First-principles data

Compound & Space group & System & Method & Remark & Result & expt. \\
\hline
hexagonal Cu4Ge2Mn3 & P-62m & - & r²SCAN+rVV10 & - & near-Fermi-level density of states (DOS, window half-width ≈ 0.2 eV) 0.270 states/eV per atom; electron spin polarization in an energy window around EF -8.15 %; highest spin moment of any atom 3.716 μB & - \\
rhombohedral CrNaSe2 & R3m & point defect As(Se) (site 2 of 2), 1 in 14 & DFT (PBEsol) & - & calculated width of the largest electronic gap close to EF 0.422 eV; calculated ε(lowest unoccupied) − ε(highest occupied) 0.000 eV & - \\
Mg9Si5 & P63/m & Al substituting for Mg (11-fold site), 1 in 18 & r2SCAN meta-GGA & - & near-Fermi-level density of states (DOS, window half-width ≈ 0.4 eV) 0.142 states/eV per atom & - \\
triclinic AlPSSe3 & P1 & point defect Se(S)^0, 36-atom cell, from the pure elements & PET-OMat-S+D3(BJ) (machine-learned potential) & - & E_f 0.47 eV & - \\
3R-WS2 & R3m & - & r²SCAN+D3(BJ) & - & mean atomic volume 18.0 Å³/atom & volume 17.74 Å³/atom (diffraction) \\
orthorhombic Cd3PbSe2Te2 & Amm2 & (010) face, 5.0 Å film & DFT-LDA & doubtful: it includes the strain energy of another functional's geometry & E_surf 0.42 J/m^2 & - \\
orthorhombic Cd2Hg2MgTe5 & F222 & point defect Se(Te) (next to 4 Hg), 1 in 15 & HSE06 hybrid DFT & - & substitution energy E_sub -0.01 eV & - \\
orthorhombic AlC2V4 & Cmcm & point defect Se(C), 1 in 12 & r2SCAN meta-GGA & - & a 3.078 angstrom; unit-cell edge length b 9.963 angstrom; length of lattice vector c 10.63 angstrom; mean dopant-site bond length (CN = 6) 2.330 angstrom; per-atom volume change ΔV/V0 3.339 % & - \\
monoclinic As3Ga2In2P & Pm & point defect Sn(As) (site 6 of 6), 1 in 12 & r2SCAN meta-GGA & - & substitution energy E_sub 1.62 eV & - \\
trigonal Fe5Rh & P-3m1 & point defect Vac(Fe)^0 (site 3 of 3), 36-atom cell, Fe-rich & MS0 & doubtful: it includes the strain energy of another functional's geometry & E_f 1.90 eV & - \\
tetragonal PtSc2Sn & P4/mmm & (110) face, 6.9 Å film & r2SCAN meta-GGA & - & near-Fermi-level density of states (DOS, window half-width ≈ 0.2 eV) 0.455 states/eV per atom & - \\
orthorhombic NiSiTi & Pnma & point defect Ni(Ti)^0, 24-atom cell & HISS & - & near-Fermi-level density of states (DOS, window half-width ≈ 0.4 eV) 0.346 states/eV per atom & - \\
monoclinic SSe3Te2Y4 & C2 & - & r2SCAN meta-GGA & - & Debye temperature from elastic wave velocities 238.6 K & - \\
rhombohedral C4Nb2TiW & R3m & (11-20) face, 7.7 Å film & r2SCAN meta-GGA & - & E_surf 3.18 J/m^2 & - \\
trigonal HfZn8Zr3 & P3m1 & point defect Vac(Zn)^0 (site 2 of 4), 36-atom cell & MS0 & - & near-Fermi-level density of states (DOS, window half-width ≈ 0.4 eV) 0.933 states/eV per atom & - \\
orthorhombic CdCu2S2SiTe2 & Fmm2 & - & r2SCAN meta-GGA & - & a 8.194 angstrom; unit-cell edge length b 8.267 angstrom; length of lattice vector c 11.00 angstrom & - \\
Hf2CoSi2 & C2/m & (010) surface, 3.8 Å film & DFT (PBEsol) & - & E_surf 2.59 J/m^2 & - \\
trigonal RbSTl & P3m1 & - & HSE06 hybrid DFT & - & calculated smallest direct gap 2.218 eV & - \\
monoclinic BaCuSn & C2/m & (110) face, 8.3 Å film & rMS-RPBEl & - & work function Φ 3.63 eV & - \\
triclinic Bi3SbSc2Te9 & P1 & - & HLE16 & - & calculated width of the largest electronic gap close to EF 1.222 eV; calculated ε(lowest unoccupied) − ε(highest occupied) 1.222 eV & - \\
Pd2TlSe3 & P-3m1 & Co substituting for Pd (6-fold site), 1 in 12 & r2SCAN meta-GGA & - & a 7.377 angstrom; length of lattice vector c 5.840 angstrom; mean dopant-site bond length (CN = 6) 2.407 angstrom; per-atom volume change ΔV/V0 -3.224 % & - \\
orthorhombic CoFeNi3PtV2 & Imm2 & - & r2SCAN meta-GGA & - & calculated Eg 0.00 eV & - \\
orthorhombic AlIrMo & Imma & - & PET-OMat-S (machine-learned potential) & - & bulk modulus B0 218 GPa & - \\
OSc6Sn2 & - & (0001) surface slab, about 10 Å thick (on the ordered crystal's own axes), with Al for the outermost Sc & r2SCAN meta-GGA & - & near-Fermi-level density of states (DOS, window half-width ≈ 0.2 eV) 0.691 states/eV per atom & - \\